DFT results

Calculations on GeSiCSn in Pmm2, #25 with DFT-PBEsol yield a cell parameter a of 3.238 Å, a b-axis length of 3.970 Å, a lattice constant c of 5.552 Å, a crystal density of 5.385 g/cc and a mean distance to the closest neighbouring atom of 2.114 Å. Calculations on Zn<sub>4</sub>TeSe<sub>3</sub> in P-43m, #215 with MACE-MPA-0 (machine-learned potential) yield a polycrystalline longitudinal sound velocity of 4.047 km/s, a polycrystalline shear wave velocity of 2.144 km/s and a θ<sub>D</sub> from elastic constants of 243.2 K. Calculations on ScAl<sub>2</sub>B<sub>3</sub>N<sub>6</sub> in Amm2, #38 (in the GaAl<sub>2</sub>B<sub>3</sub>N<sub>6</sub> lattice) with PBE+D3(BJ) yield an effective mass of electrons of 0.47 m₀. With revPBE+D3(BJ), we obtain for willemite-II silicon nitride a cell volume per atom of 9.5 Å^3/atom. When Si3N4 (P63/m) is measured, the volume is 10.39 Å³/atom (200 K, diffraction). With PET-OMAD-S (machine-learned potential), we obtain for rock-salt ZrN in Fm-3m a bulk modulus K of 240 GPa. Measurements on it find a bulk modulus of 249 GPa (cubic rocksalt). Calculations on MgHgS2 in R3m (+1.5% biaxial strain in the (0001) plane) with HSE06@PBE yield a calculated band gap of 1.62 eV. Calculations on CdHg<sub>3</sub>Se<sub>2</sub>Te<sub>2</sub> in Pm, #6 with PET-OMAD-S (machine-learned potential) yield a cell volume per atom of 31.5 Å^3/atom. With DFT-PBEsol, we obtain for Hf2ZrTiO8 in P-42m (+1.5% biaxial strain in the (001) plane, other dimensions held) a lowest ω<sub>opt</sub>(Γ) (< 0 if imaginary) of 92.25 1/cm. With DFT-PBEsol, we obtain for CoNiB<sub>2</sub> in P2<sub>1</sub>/m, #11 (uniaxial strain ∥ [001]: -2.4%, transverse dimensions constant) (remark: doubtful) a strain energy per atom of 7.305 meV/atom. Calculations on La<sub>4</sub>AgGaO<sub>8</sub> in C2/m, #12 with SevenNet-0+D3(BJ) (machine-learned potential) (remark: without LO-TO splitting) yield a highest-frequency Γ mode without LO–TO splitting of 611 1/cm. With DFT (LDA), we obtain for zinc-blende gallium(III) phosphide a bulk modulus K of 91 GPa. In experiments on GaP (F-43m), the bulk modulus is 88.7 GPa (zincblende). With DFT-PBEsol, we obtain for MnSnO<sub>3</sub> (manganese metastannate) in R3c, #161 ((0001) in-plane biaxial strain of +2%, no out-of-plane cell relaxation) (remark: doubtful) a DOS within ~0.2 eV of E<sub>F</sub> of 0.094 states/eV per atom and a strain energy per atom of 12.24 meV/atom. Calculations on CdCaF<sub>4</sub> in Cmmm, #65 with PBE+U yield a cell volume per atom of 16.3 Å^3/atom. With DFT (LDA), we obtain for BiI3 in P-31m an effective mass of electrons of 0.33 m₀. Calculations on AlB2 in P6/mmm with PET-OMAD-S (machine-learned potential) yield a cell volume per atom of 8.5 Å^3/atom. With DFT-PBEsol, we obtain for Pb<sub>4</sub>C<sub>3</sub>Ge in P-4m2, #115 ((001) in-plane biaxial strain of +3%, no out-of-plane cell relaxation) a mean in-plane stress σ<sub>∥</sub> (positive = tensile) of 4.166 GPa. With PBE+U, we obtain for BaFeSiO4 in Pnma a cell volume per atom of 15.1 Å^3/atom. Calculations on NaLaSn<sub>2</sub>O<sub>6</sub> in P4/mmm, #123 with DFT-PBE yield an effective mass of electrons of 0.20 m₀. With DFT-PBE, we obtain for TiSnS<sub>4</sub> in I-4m2, #119 (pressure: 3 GPa) a cell volume per atom of 23.3 Å^3/atom. With r2SCAN+D4, we obtain for a free-standing 2D crystal of C (carbon) (remark: doubtful) an E<sub>vac</sub> − E<sub>F</sub> of 4.27 eV. Calculations on AlTaO4 in I41/a with MS2 yield a calculated band gap of 3.72 eV. Calculations on Sn2ZrTiO6 in Amm2 with MACE-MPA-0 (machine-learned potential) yield a formation energy from the elements of -2.48 eV/atom. With DFT-PBE, we obtain for Cu<sub>2</sub>Sc<sub>3</sub>GaO<sub>8</sub> in R-3m, #166 (biaxial ε<sub>∥</sub> = +1.5%, (11-20) plane) a cell volume per atom of 12.0 Å^3/atom. With PET-OMat-S (machine-learned potential), we obtain for Sc<sub>2</sub>InGa<sub>3</sub>N<sub>6</sub> in Pm, #6 a shear modulus (VRH average) of 79.72 GPa, an isotropic Young's modulus in the Voigt–Reuss–Hill (VRH) scheme of 209.6 GPa, an isotropic Poisson ratio (VRH) of 0.315, a polycrystalline longitudinal sound velocity of 6.841 km/s, a polycrystalline shear wave velocity of 3.559 km/s and a θ<sub>D</sub> from elastic constants of 534.0 K.